| Compound | Space group | Case | Theory | Remark | Result | expt. |
|---|---|---|---|---|---|---|
| Ca2ScSbO6 | Fm-3m | - | r²SCAN | - | calculated minimum direct band gap 4.684 eV | - |
| Na2H11PO8 | Pmn21 | +3% uniaxial strain along [100], other dimensions held | HSE06+D3(BJ) | - | calculated minimum direct band gap 7.071 eV | - |
| Bi$_4$Te$_3$S$_3$ | Cm | - | LDA | - | calculated E$_{gap}$ 0.7 eV | Bi2Te1.5S1.5 (alloy, R-3m): band gap = 0.2 eV (ARPES at 10-80 K) |
| BaFePtP$_2$ | F222 | - | GGA-PBEsol | - | ρ 7.879 g/cm3; mean NN distance 2.521 Å; a-axis lattice constant 5.561 Å; b 5.562 Å; c 12.27 Å; mean bond length between the Pt site and its 4 nearest neighbours 2.318 Å | - |
| MgCdSe2 | P-3m1 | - | MACE-MPA-0 (machine-learned potential) | - | c$_{44}$ 12.90 GPa; polycrystalline Poisson's ratio ν (Hill average) 0.360; longitudinal wave velocity of the polycrystalline aggregate 4.022 km s⁻¹; shear sound speed (polycrystalline) 1.881 km s⁻¹; Debye temperature Θ$_D$ from the average sound velocity 223.3 K | - |
| Cs2RbAuF6 | Fm-3m | - | r²SCAN | doubtful: a missing or small moment may come from starting with too little spin, or none | DOS near E$_F$ (about ±0.2 eV) 1.016 states/eV per atom | - |
| Zn$_2$Gd | Fd-3m | +2% [110] uniaxial strain | r²SCAN | - | net magnetization 0.0 μB/atom | - |
| CI$_3$F$_3$Si | C2/m | - | HSE06+D3 | - | calculated minimum direct band gap 4.133 eV | - |
| gupeiite (triiron silicide) | - | - | r²SCAN | - | cell volume per atom 11 Å³ per atom | volume = 11.34 Å³/atom (diffraction) |
| C$_4$H$_2$N$_{10}$O$_7$ | Pc | - | LDA | - | orientationally averaged effective hole mass (harmonic average) 3.030 m₀ | - |
| CrRuP | Pnma | - | r²SCAN | - | a-axis lattice constant 6.177 Å; b 3.773 Å; c 6.889 Å; ρ 7.613 g/cm3; mean NN distance 2.374 Å; smallest first-neighbour distance of chromium 2.542 Å | - |
| MnFeGe | Pmmn | - | GGA-PBEsol | - | isotropic shear modulus μ (Hill approximation) 53.88 GPa; modulus of elasticity (Hill average) 145.5 GPa; polycrystalline Poisson's ratio ν (Hill average) 0.350; longitudinal wave velocity of the polycrystalline aggregate 5.389 km s⁻¹; shear sound speed (polycrystalline) 2.586 km s⁻¹; Debye temperature Θ$_D$ from the average sound velocity 372.0 K | - |
| NaInHfF$_6$ | P312 | (10-10) plane strained biaxially by +3% | GGA-PBEsol | - | cell volume per atom 19 Å³ per atom | - |
| Ga$_2$AlNP$_2$ | P3m1 | - | GGA-PBEsol | - | cell volume per atom 17 Å³ per atom | - |
| Ti$_2$Co$_2$In | P4/mbm | - | WC | - | DOS near E$_F$ (about ±0.2 eV) 0.817 states/eV per atom | - |
| TaV$_2$N$_3$ | R32 | - | r²SCAN | - | a-axis lattice constant 4.873 Å; c 8.169 Å; ρ 9.633 g/cm3; mean NN distance 2.100 Å | - |
| WPtS$_4$ | P-3m1 | - | LDA | - | calculated E$_{gap}$ 0.0 eV | - |
| TaMoCo$_6$ | I4mm | - | r²SCAN | - | DOS near E$_F$ (about ±0.2 eV) 0.894 states/eV per atom | - |
| CrW$_2$CN$_2$ | I4/mmm | - | r²SCAN | - | E$_{form}$ 0.0 eV atom⁻¹ | - |
| SiH$_8$ | I-4m2 | - | evGW@r²SCAN | - | calculated minimum direct band gap 12.75 eV | - |
| Mg$_4$SSe$_3$ | Amm2 | biaxially strained by +3.6% in the (001) plane, cell otherwise fixed | GLLB-SC | - | electron band mass 0.25 m₀ | - |
| Ni$_2$AgCu$_3$ | P4/mmm | - | GGA-PBEsol | - | lowest Γ-point phonon frequency excluding acoustic modes (imaginary reported as negative) 89.96 cm-1 | - |
| C$_6$H$_8$Cl$_2$N$_2$Ni | P2/c | - | rVV10 | - | cell volume per atom 11 Å³ per atom | - |
| RbAlBiH | R3m | - | GGA-PBEsol | doubtful | static k value 13 | - |